{"formula": "3R-CuAlO₂", "case": "on the r2SCAN structure", "xc": "r2SCAN with independent particles and r2SCAN's gap", "ion-clamped dielectric constant": 5.27, "lab value": "electronic permittivity 3.6 (single crystal, along c, refractive index from interference fringes)"}
{"formula": "rutile TiO2", "sg": "P42/mnm", "xc": "HSE06", "ion-clamped dielectric constant": 6.01, "lab value": "electronic permittivity 7.37 (rutile, weighted mean over directions)"}
{"formula": "LiIO₃", "sg": "No. 173", "case": "on the r2SCAN+D4 structure", "xc": "r²SCAN", "ion-clamped dielectric constant": 3.52, "lab value": "electronic permittivity 3.61 (in the basal plane, measured optical dielectric tensor)"}
{"formula": "BaTi₄O₉", "sg": "No. 59", "xc": "r2SCANh", "ion-clamped dielectric constant": 4.88}
{"formula": "BaNd₂ZnO₅", "sg": "No. 140", "xc": "GGA-PBE", "ion-clamped dielectric constant": 4.80}
{"formula": "beta-Ag₂Te", "sg": "No. 14", "xc": "BLYP", "remark": "it relaxed far from the starting structure", "ion-clamped dielectric constant": 3.20, "lab value": "electronic permittivity 16 (α, monoclinic)"}
{"formula": "perovskite RbMnF₃", "sg": "No. 221", "xc": "RPBE", "ion-clamped dielectric constant": 2.50, "lab value": "electronic permittivity 2.1 (300 K, infrared reflectivity)"}
{"formula": "Ba3MgNb2O9", "sg": "P-3m1", "xc": "HSE06", "ion-clamped dielectric constant": 4.24}
{"formula": "Ba₂TiGe₂O₈", "sg": "No. 35", "xc": "GGA-PBE", "ion-clamped dielectric constant": 3.46}
{"formula": "Ca₃ZrSi₂O₉", "sg": "No. 14", "xc": "r2SCAN0", "ion-clamped dielectric constant": 2.89}
{"formula": "BaSm₂ZnO₅", "sg": "No. 62", "xc": "r2SCANh", "ion-clamped dielectric constant": 4.12}
{"formula": "ilmenite-type CoTiO₃", "case": "on the r2SCAN+D4 structure", "xc": "HSE06", "remark": "on the structure from r²SCAN+D4", "ion-clamped dielectric constant": 5.25, "lab value": "electronic permittivity 4.08 (ilmenite, single crystal, along c, 300 K, far-infrared reflectivity fit)"}
{"formula": "CaTa2O6", "sg": "Pnma", "xc": "HSE06+D3", "ion-clamped dielectric constant": 4.27}
{"formula": "SmAlO₃ perovskite", "xc": "r²SCAN", "ion-clamped dielectric constant": 4.10}
{"formula": "langasite-type Sr₃Ga₃TaSi₂O₁₄", "case": "on the r2SCAN+D4 structure", "xc": "r²SCAN", "ion-clamped dielectric constant": 3.23}
{"formula": "double perovskite Ca₂AlTaO₆", "xc": "r²SCAN", "ion-clamped dielectric constant": 3.99}
{"formula": "trirutile ZnTa₂O₆", "xc": "revPBE", "ion-clamped dielectric constant": 5.52}
{"formula": "fluorite-type SrF₂", "xc": "PBE0", "ion-clamped dielectric constant": 2.09, "lab value": "electronic permittivity 2.08 (fluorite)"}
{"formula": "BeTe", "sg": "No. 216", "xc": "revPBE", "ion-clamped dielectric constant": 7.33, "lab value": "electronic permittivity 6.9"}
{"formula": "BaTi₅O₁₁", "sg": "No. 14", "case": "on the r2SCAN+rVV10 structure", "xc": "r²SCAN", "ion-clamped dielectric constant": 5.43}
{"formula": "Li₂MoO₄", "sg": "No. 148", "case": "on the r2SCAN+rVV10 structure", "xc": "r²SCAN", "ion-clamped dielectric constant": 2.81}
{"formula": "Na₂W₂O₇", "sg": "No. 64", "xc": "PBE+U", "ion-clamped dielectric constant": 3.12}
{"formula": "Li2TiGeO5", "sg": "P4/nmm", "xc": "HSE06+D3", "ion-clamped dielectric constant": 3.34}
{"formula": "CaV₂O₆", "sg": "No. 12", "xc": "PBE+U", "remark": "it relaxed far from the starting structure", "ion-clamped dielectric constant": 3.70}